Computed values

formula & space group & system & experiment & method & remark & result \\
\hline
BaLaAgS3 & Cmcm & electrons & - & HSE06+SOC & - & 600 K Seebeck coefficient when doped to 1e+18 carriers per cubic centimeter -549 uV/K; 600 K Seebeck coefficient when doped to 1e+19 carriers per cubic centimeter -352 uV/K; 600 K Seebeck coefficient when doped to 1e+20 carriers per cubic centimeter -168 uV/K; 600 K Seebeck coefficient when doped to 1e+21 carriers per cubic centimeter -49 uV/K \\
CuGdBaTe$_3$ & Cmcm, no. 63 & temperature: 600 K & - & r2SCAN+rVV10 & - & frequency at 50% cumulative lattice thermal conductivity for 100 nm grains 38 1/cm; frequency at 90% cumulative lattice thermal conductivity for 100 nm grains 95 1/cm \\
Mg2CdO3 & P-3m1 & holes & - & HSE06+SOC & - & 600 K Seebeck coefficient when doped to 1e+18 carriers per cubic centimeter 857 uV/K; 600 K Seebeck coefficient when doped to 1e+19 carriers per cubic centimeter 659 uV/K; 600 K Seebeck coefficient when doped to 1e+20 carriers per cubic centimeter 461 uV/K; 600 K Seebeck coefficient when doped to 1e+21 carriers per cubic centimeter 264 uV/K \\
LaSr$_3$P$_3$ & P2$_1$3, no. 198 & conduction electrons & - & r2SCAN+SOC & - & 600 K Seebeck coefficient when doped to 1e+18 carriers per cubic centimeter -703 uV/K; 600 K Seebeck coefficient when doped to 1e+19 carriers per cubic centimeter -505 uV/K; 600 K Seebeck coefficient when doped to 1e+20 carriers per cubic centimeter -312 uV/K; 600 K Seebeck coefficient when doped to 1e+21 carriers per cubic centimeter -145 uV/K \\
CaCrB3O7 & Cmme & at 300 K & - & r2SCAN+U & - & lattice thermal conductivity along the a axis within a single 100 nm grain 7.0 W/(m K); single-grain lattice thermal conductivity κ$_l$ (b axis, 100 nm grain) 7.0 W/(m K); lattice thermal conductivity κ$_L$ of an individual 100 nm crystallite along the c axis 7.2 W/(m K) \\
TiSn9O20 & C2/m & at 600 K & - & DFT (r2SCAN) & - & 50% quantile of the κ$_L$-weighted phonon frequency distribution 84 1/cm; 90% quantile of the κ$_L$-weighted phonon frequency distribution 204 1/cm \\
RbSn$_2$As$_3$O$_{12}$ & R$\bar{3}$c, no. 167 & - & - & DFT (r2SCAN) & has imaginary modes & electronic contribution to the dielectric constant 2.96; refractive index 1.72; birefringence Δn 0.025; electronic zero-frequency reflectivity R(0) 0.070; electronic dipole polarizability 26.2 Å³ per formula unit; highest polar LO phonon frequency 1008 1/cm \\
half-Heusler NiYSb & - & - & - & DFT (r2SCAN) & signs depend on the cell's orientation & electronic EO coefficient r$_{41}$^el 2.84 pm/V \\
NiS3O9 & Cc & - & - & r2SCAN+U and HSE06 & - & static ε$_r$ 5.2 \\
AgInS2 & Pna21 & - & - & DFT (r2SCAN) & signs depend on the cell's orientation & piezo constant e15 -0.19 C/m²; piezo constant e24 -0.19 C/m²; piezo constant e31 -0.25 C/m²; piezo constant e32 -0.24 C/m²; piezo constant e33 0.43 C/m² \\
La2Si2O7 & P1 & - & - & DFT (r2SCAN) & signs depend on the cell's orientation & piezoelectric matrix element d$_{21}$ (strain-charge form) -1.1 pC/N; piezoelectric matrix element d$_{22}$ (strain-charge form) 0.4 pC/N; piezoelectric matrix element d$_{23}$ (strain-charge form) 2.5 pC/N; piezoelectric matrix element d$_{24}$ (strain-charge form) 0.5 pC/N; piezoelectric matrix element d$_{25}$ (strain-charge form) 3.1 pC/N; piezoelectric matrix element d$_{26}$ (strain-charge form) 4.2 pC/N \\
Al$_8$Cu$_4$Dy & I4/mmm, no. 139 & - & - & DFT (r2SCAN) & - & highest phonon frequency ω$_{max}$ 390 1/cm; average phonon frequency ⟨ω⟩ 218 1/cm; first-moment Debye temperature 418 K; widest phononic band gap 18 1/cm; ZPVE 40.5 meV atom⁻¹; specific heat capacity at constant volume c$_V$ (T = 298 K) 0.463 J g⁻¹ K⁻¹ \\
divanadium pentoxide (V$_2$O$_5$) & Cc, no. 9 & - & - & r2SCAN+SOC & - & Seebeck coefficient α at 900 K without doping -358 uV/K \\
β-dibarium titanate & - & p-type transport & - & HSE06+SOC & - & 300 K Seebeck coefficient when doped to 1e+18 carriers per cubic centimeter 630 uV/K; 300 K Seebeck coefficient when doped to 1e+19 carriers per cubic centimeter 432 uV/K; 300 K Seebeck coefficient when doped to 1e+20 carriers per cubic centimeter 238 uV/K; 300 K Seebeck coefficient when doped to 1e+21 carriers per cubic centimeter 81 uV/K \\
Cr(SO4)F & P-1 & at 600 K & - & r2SCAN+U & - & lattice heat conductivity 2.7 W/(m K); κ$_L$ (isotopically pure) 2.7 W/(m K); κ$_L$ at 100 nm grain size 2.4 W/(m K); lattice heat diffusivity 0.90 mm²/s; C$_V$/V 3.05 MJ/(m³ K); specific-heat-weighted anharmonic phonon linewidth in percent of frequency 4.3 \\
primitive tetragonal Rh$_4$YB$_4$ & - & - & electron–phonon coupling constant = 0.69 (by McMillan's formula, from Tc and Debye temperature), superconducting temperature = 11.34 K & DFT (r2SCAN) & - & electron-phonon interaction constant λ$_{el}$-ph 1.04; percentage of the electron-phonon coupling constant λ from the three lowest branches 18 %; superconducting transition temperature 13 K; anisotropic superconducting transition temperature 14 K; T$_c$^McMillan 14 K; T$_c$^AD 15 K \\
Al$_2$GeO$_4$F$_2$ & Pnma, no. 62 & - & - & DFT (r2SCAN) & - & highest polar LO phonon frequency 916 1/cm \\
MoYB$_4$ & Pbam, no. 55 & conduction electrons & - & r2SCAN+SOC & The undoped crystal's own electrons and holes change the coefficient by 10 μV/K or more up to 10¹⁸ per cm³ at 300 K, up to 10¹⁹ at 600 K and up to 10²⁰ at 900 K, and the second set's often at heavier doping and lower temperature too. Those values hang on the gap, and on giving electrons and holes the same relaxation time. r2SCAN usually makes a gap too narrow. HSE06 gives these bands a gap of 0.54 eV & 300 K Seebeck coefficient when doped to 1e+18 carriers per cubic centimeter -574 uV/K; 300 K Seebeck coefficient when doped to 1e+19 carriers per cubic centimeter -398 uV/K; 300 K Seebeck coefficient when doped to 1e+20 carriers per cubic centimeter -218 uV/K; 300 K Seebeck coefficient when doped to 1e+21 carriers per cubic centimeter -82 uV/K \\
AlCdAgTe$_3$ & Cm, no. 8 & - & - & HSE06+SOC & - & Seebeck coefficient α at 600 K without doping -519 uV/K; Seebeck coefficient α at 900 K without doping -336 uV/K \\
nickel(II) pyrovanadate (Ni$_2$V$_2$O$_7$) & P2$_1$/c, no. 14 & temperature: 600 K & - & r2SCAN+U & - & frequency at 50% cumulative lattice thermal conductivity for 100 nm grains 74 1/cm; frequency at 90% cumulative lattice thermal conductivity for 100 nm grains 152 1/cm \\
MnSiF6 & R-3 & - & - & r2SCAN+U & - & magnetization M 0.00 μ_B/atom \\
LaTeCl & P4/nmm, no. 129 & - & - & r2SCAN and r2SCAN+rVV10 & - & static ε$_r$ 16.5 \\
Bi$_2$Ba$_4$S & I4/mmm, no. 139 & - & - & r2SCAN+rVV10 and r2SCAN & - & wavenumber of the most intense infrared band 281 1/cm; integrated intensity of the strongest infrared absorption band 752 km/mol; sum of IR intensities 1910 km/mol; highest polar LO phonon frequency 293 1/cm \\
AuMgLaP$_2$ & P3m1, no. 156 & - & - & HSE06+SOC & - & 600 K conductivity-to-relaxation-time ratio (undoped) 0.0030 ×10¹⁸ per Ω m s; 900 K conductivity-to-relaxation-time ratio (undoped) 0.077 ×10¹⁸ per Ω m s \\